Calculations on the iron germanide Fe₁₃Ge₃ (Amm2) with r2SCAN meta-GGA yield a volume per atom of 12.2 A^3/atom.
With r²SCAN+rVV10, we obtain for TlInICl (R3m) a volume per atom of 36.2 A^3/atom.
Calculations on the Ca-Mg-Zn compound CaMg₂Zn₉ (R3̄m) with r2SCAN meta-GGA yield a volume per atom of 16.5 A^3/atom.
With r2SCAN meta-GGA, we obtain for the lanthanum palladium selenide LaPd₃Se₄ (Pm3̄n) a volume per atom of 22.2 A^3/atom.
Calculations on the K-Pd-Bi compound KPd₂Bi₂ (C2/m) with r²SCAN+rVV10 yield a volume per atom of 26.5 A^3/atom.
With r2SCAN meta-GGA, we obtain for Tl3AgCr4O14 (C2/c) a volume per atom of 15.8 A^3/atom.
With r2SCAN meta-GGA, we obtain for the potassium copper telluride KCu₃Te₂ (C2/m) a volume per atom of 23.6 A^3/atom. In experiments on KCu3Te2 (C2/m), the volume is 23.66 Å³/atom (diffraction).
Calculations on C₁₀H₈CdCl₂N₂ (C2/c) with r²SCAN+rVV10 yield a volume per atom of 11.3 A^3/atom. Measurements on C10H8CdCl2N2 (C2/c) find a volume of 11.91 Å³/atom (293 K, diffraction).
With r²SCAN+rVV10, we obtain for the rubidium lithium zinc bromide RbLiZnBr₄ (P2₁/m) a volume per atom of 29.7 A^3/atom.
With r2SCAN meta-GGA, we obtain for CmSb₃O₉ (Cmcm) a volume per atom of 13.0 A^3/atom.
With r²SCAN+rVV10, we obtain for Li₂In₂GeSe₆ (Cc) a volume per atom of 25.8 A^3/atom. Measurements on it find a volume of 25.68 Å³/atom (296 K, diffraction).
Calculations on the rhodium platinum indium boride Rh₂PtInB (P4/mmm) with r2SCAN meta-GGA yield a volume per atom of 14.2 A^3/atom.
With r²SCAN+rVV10, we obtain for full-Heusler Ba₂AuSb a volume per atom of 34.4 A^3/atom.
With r2SCAN meta-GGA, we obtain for the Mn-Cu-Zn compound MnCu₁₄Zn (Amm2) a volume per atom of 11.8 A^3/atom.
With r²SCAN+rVV10, we obtain for RbCeTeCl₂ (Cmcm) a volume per atom of 35.5 A^3/atom.
With r²SCAN+rVV10, we obtain for the strontium calcium magnesium selenide Sr₂CaMgSe₄ (P2/m) a volume per atom of 26.6 A^3/atom.
Calculations on PaVSiO₆ (P312) with r2SCAN meta-GGA yield a volume per atom of 11.0 A^3/atom.
Calculations on C₁₆H₁₂CoO₆ (P2₁/c) with r²SCAN+rVV10 yield a volume per atom of 9.4 A^3/atom.
Calculations on PbSn₂GeBr₈ (P2/m) with r²SCAN+rVV10 yield a volume per atom of 33.5 A^3/atom.
Calculations on the Ni-Ir-Zn compound Ni₂IrZn₆ (P3̄m1) with r2SCAN meta-GGA yield a volume per atom of 12.8 A^3/atom.
Calculations on Rb2VIBr5 (Imm2) with r²SCAN+U+rVV10 yield a volume per atom of 32.4 A^3/atom.
Calculations on the cesium sodium iridium fluoride Cs₂NaIrF₆ (Fm3̄m) with r2SCAN meta-GGA yield a volume per atom of 16.8 A^3/atom.
Calculations on La₄IrTeS₂ (P2/m) with r²SCAN+rVV10 yield a volume per atom of 28.1 A^3/atom.
Calculations on the Fe-Pt-Zn compound Fe₂Pt₉Zn (P4/mmm) with r2SCAN meta-GGA yield a volume per atom of 14.7 A^3/atom.
Calculations on the Ca-Ni-Cu-Sn compound Ca₂NiCu₃Sn₄ (P4̄m2) with r2SCAN meta-GGA yield a volume per atom of 20.8 A^3/atom.
Calculations on the Ti-Ta-Ru compound Ti₃TaRu₄ (Pmmm) with r2SCAN meta-GGA yield a volume per atom of 14.8 A^3/atom.
Calculations on Hf3Cu (P4/mmm) with r2SCAN meta-GGA yield a volume per atom of 19.4 A^3/atom.
With r2SCAN meta-GGA, we obtain for the Sc-Hf-Al compound Sc₁₄HfAl (Amm2) a volume per atom of 24.0 A^3/atom.
With r2SCAN meta-GGA, we obtain for Nb3Ru4Ga (R-3m) a volume per atom of 15.2 A^3/atom.
With r²SCAN+rVV10, we obtain for In₂PoS₂ (I4₁md) a volume per atom of 31.2 A^3/atom.
Calculations on YRu4As12 (Im-3) with r2SCAN meta-GGA yield a volume per atom of 18.2 A^3/atom.
Calculations on Li₂AgSbSe₄ (I4̄) with r²SCAN+rVV10 yield a volume per atom of 25.7 A^3/atom.